DFT results

platinum iron oxide (PtFeO2) [#166], (11-20) surface, 4.2 Å film by r2SCAN → calculated band gap 0.0 eV
Hg3Se2Te [#25] by r2SCAN → lattice parameter a 4.468 Å, length of lattice vector b 13.41 Å, c-axis length 6.298 Å
titanium molybdenum carbide (Ti2MoC3) [#62], (001) surface, 4.6 Å film by HSEsol (remark: doubtful: it includes the strain energy of another functional's geometry) → E_surf 4.0 J/m2
barium molybdenum tungsten oxide (BaMoWO6) [#149] by MACE-MPA-0 (machine-learned potential) → Voigt–Reuss–Hill shear modulus 25.01 GPa, isotropic Young's modulus in the Voigt–Reuss–Hill (VRH) scheme 67.53 GPa, highest Γ-point phonon frequency of the simulation cell 724.6 cm-1, VRH Poisson's ratio 0.350, longitudinal wave velocity of the polycrystalline aggregate 4.348 km s⁻¹, vt (polycrystal) 2.089 km s⁻¹
scandium indium sulfide (Sc6InS4) [#11], neutral scandium vacancy (6-fold site), 44-atom cell, from the pure elements by BEEF-vdW (remark: doubtful: it includes the strain energy of another functional's geometry) → ΔEf 1.1 eV
MgScIr4Ga2 intermetallic [#123], neutral magnesium vacancy, 32-atom cell, from the pure elements by optB88-vdW (remark: doubtful: it includes the strain energy of another functional's geometry) → ΔEf 2.3 eV
ZrTiMoIr intermetallic [#216], neutral interstitial hydrogen, 32-atom cell, from the pure elements by MS-B86bl (remark: doubtful: it includes the strain energy of another functional's geometry) → ΔEf 0.1 eV
W3NbS2Se6 [#44], neutral selenium-on-sulfur antisite, 24-atom cell, from the pure elements by LDA (remark: doubtful: it includes the strain energy of another functional's geometry) → ΔEf 0.5 eV
Sc3NiAu2 intermetallic [#123], copper atom occupying a gold lattice site, 1 in 8 by r2SCAN+SOC → substitutional energy 1.2 eV
CuSbS2 [C2/c] by r2SCAN (remark: doubtful: it includes the strain energy of another functional's geometry) → ΔHf -0.2 eV per atom [lab value: CuSbS2 (Pnma): formation enthalpy -0.329 eV per atom (at 298 K, by electromotive force measurements)]
indium gallium antimonide (InGa5Sb6) [#146], neutral gallium vacancy (site 2 of 3), 24-atom cell, from the pure elements by r2SCAN → ΔEf 2.3 eV
ScHfPd6 [P4/mmm] by PBEsol → V/N 15 A^3/atom
Al2PAs [I-42d], (110) surface, 7.9 Å film by HSE06 → average distance from each atom to its closest neighbor 2.360 Å, film thickness (nucleus to nucleus) 6.401 Å, shortest nearest-neighbor distance 2.317 Å
Sr2Ni4SnSb3 [P-4m2], neutral Sb vacancy (4-fold site), 30-atom cell by vdW-DF-cx → DOS near EF (about ±0.4 eV) 0.684 states/eV per atom
hafnium zirconium gallium antimonide (Hf3Zr3GaSb2) [#189] by rev-vdW-DF2 → calculated band gap 0.0 eV
SnGeSeTe [#160], (11-20) surface, 6.3 Å film by PBEsol → VBM depth below vacuum 4.5 eV